crystal; space group; method; volume [Å³/atom]; measured
tetragonal KAgO; I4/mmm; GGA-PBE; 23.1; volume = 22.40 Å³/atom (diffraction)
CsAuS2; P4/mbm; HSE06; 30.0; -
orthorhombic RaAc2S4; Pnma; HSE06; 30.8; -
cubic Ti4P3; I-43d; r²SCAN; 14.5; volume = 14.65 Å³/atom (diffraction)
monoclinic Cs5GdO3Te; Cm; GGA-PBE; 38.7; -
KBS2O8; P-4; r²SCAN; 13.5; -
Tl2PtI4Cl2; P21/c; r²SCAN+rVV10; 32.7; -
VP2S6; Fdd2; r²SCAN+rVV10; 20.3; -
alpha-FeSO4; Cmcm; r²SCAN; 11.5; FeSO4 (Pnma): volume = 11.81 Å³/atom (293 K, diffraction)
cubic Cs2ReBr6; Fm-3m; GGA-PBE; 37.9; -
cubic Ru2ZrIn; Fm-3m; r²SCAN; 16.8; -
LaPdO3; Pnma; r²SCAN; 13.0; volume = 12.86 Å³/atom (diffraction)
GeO2; I213; r²SCAN; 20.1; GeO2 (P42/mnm): volume = 9.22 Å³/atom (diffraction)
Y3Sc2Al5B20; C2/m; r²SCAN; 9.9; -
cubic K2HgS; Fm-3m; r²SCAN; 29.2; -
L21 GdAg2In; -; GGA-PBE; 22.0; volume = 21.12 Å³/atom (diffraction)